Simulation summary

WNbC(11-20) surface (space group P3m1, trigonal), 7.7 Å thick | DFT (LDA) | calculated VBM–CBM gap: 0.00 eV
Zn₂MgO₃ (space group Cm, monoclinic) | DFT (r2SCAN) | calculated VBM–CBM gap: 1.99 eV; vs observed: Zn2MgO3 (alloy, P63mc): band gap = 3.99 eV (film, optical transmission)
Ga2SeS (space group C2/m) | r2SCAN+rVV10 | calculated VBM–CBM gap: 1.65 eV
Mg₂CaSb₂(10-11) surface (space group P-3m1, trigonal), 14.2 Å thick | hybrid DFT (HSE06) | calculated VBM–CBM gap: 1.54 eV
Ta, (001)-oriented film, approximately 10 Å thick, with W on the outermost Ta sites | DFT (PBE) | calculated VBM–CBM gap: 0.00 eV
TaLu₃O₇ (space group C222₁, orthorhombic) | WC | calculated VBM–CBM gap: 3.23 eV
wurtzite GaN (space group P63mc) | HSE06@PBE | calculated VBM–CBM gap: 2.93 eV; vs observed: band gap = 3.44 eV (direct)
Fe₃V₂Ti (space group P-3m1, trigonal) | DFT (PBEsol) | calculated VBM–CBM gap: 0.00 eV
AlIn₃O₆ (space group Cm, monoclinic) | HSE06@PBE | calculated VBM–CBM gap: 2.38 eV
hcp Ag (space group P63/mmc), (0001) surface, 12.0 Å film | DFT (r2SCAN) | calculated VBM–CBM gap: 0.00 eV; vs observed: bulk Ag (Fm-3m): band gap = 0 eV (a metal, no gap)
CoRu2Si6 (space group Immm) | DFT (PBEsol) | calculated VBM–CBM gap: 0.00 eV
HfGe₂SiO₈ (space group Pm, monoclinic) | DFT (r2SCAN) | calculated VBM–CBM gap: 2.52 eV
zinc-blende HgSe (space group F-43m), (110) surface, 8.7 Å film | PBEsol+D3 | calculated VBM–CBM gap: 0.67 eV; vs observed: bulk HgSe (F-43m): band gap = 0.0 eV (zero-gap material)
TlInTe5 (space group I-4) | PBE+D3(BJ) | calculated VBM–CBM gap: 0.41 eV
NaCl-type SnSe | hybrid DFT (HSE06) (remark: doubtful: the k-points may have missed a band edge, or a crossing of bands) | calculated VBM–CBM gap: 0.22 eV; vs observed: SnSe (orthorhombic distorted rocksalt): band gap = 0.9 eV
GeSiO₄ (space group C222₁, orthorhombic) | HSE06@PBE | calculated VBM–CBM gap: 6.09 eV